DFT results

## Ag₃Ge₂Si₃P₆ in I4̄3m
DFT-r2SCAN results
volume: 19.0 Å³/atom

## Sr₈Ag₃Te₁₀ in P3̄m1
DFT-r2SCAN results
volume: 35.1 Å³/atom

## Na4Li2PtAs4 in P4/mnc
r2SCAN+rVV10 results
volume: 18.2 Å³/atom

## K2BeF4 in Pnma
DFT-PBEsol results
volume: 14.5 Å³/atom
measured: volume = 14.41 Å³/atom (diffraction)

## GaB₂N₃ in Cmc2₁
DFT-HSE06 results
volume: 7.5 Å³/atom

## Mo₂Tc₂C₃ in P6₃/mmc
DFT-PBEsol results
volume: 10.6 Å³/atom

## rock-salt CaO in Fm-3m, no spin
DFT-r2SCAN results
volume: 13.8 Å³/atom
measured: CaO (Fm-3m): volume = 13.92 Å³/atom (300 K, diffraction)

## AlN in F-43m
DFT-r2SCAN results
volume: 10.4 Å³/atom
measured: AlN (P63mc): volume = 10.43 Å³/atom (diffraction)

## WAlGe in Fdd2
DFT-r2SCAN results
volume: 14.9 Å³/atom

## FeSi-type OsSi in P213
DFT-r2SCAN results
volume: 13.5 Å³/atom
measured: volume = 13.22 Å³/atom (diffraction)

## RuZn3 in I4/mmm
DFT-r2SCAN results
volume: 13.5 Å³/atom
measured: volume = 13.80 Å³/atom (293 K, diffraction)

## Ru₃OsGeSi₃ in P2₁
DFT-r2SCAN results
volume: 13.4 Å³/atom

## Ge₁₁O₁₆ in P1
DFT-r2SCAN results
volume: 11.8 Å³/atom

## La2ThScNi4 in Pmm2
DFT-r2SCAN results
volume: 21.0 Å³/atom

## BaSe₂ in C2/c
r2SCAN+rVV10 results
volume: 33.0 Å³/atom
measured: volume = 33.10 Å³/atom (diffraction)

## Na₃(OH)Te in R3m
r2SCAN+rVV10 results
volume: 17.9 Å³/atom